Task: estimate the GGA-PBEsol result for Rh2PtCuAl4 in R-3m.
Answer: B0 189 GPa

Task: estimate the BLYP result for Rb2AsBr5 in I4mm.
Answer: B0 7 GPa

Q: What does MACE-MPA-0 (machine-learned potential) give for HfGeO4 in Cmmm?
A: The B0 is 195 GPa.
As measured, HfGeO4 (I41/a) has a bulk modulus of 242 GPa (high-pressure angle-dispersive powder X-ray diffraction).

Q: What does MACE-MPA-0 (machine-learned potential) give for YTi2 in R-3m?
A: The B0 is 66 GPa.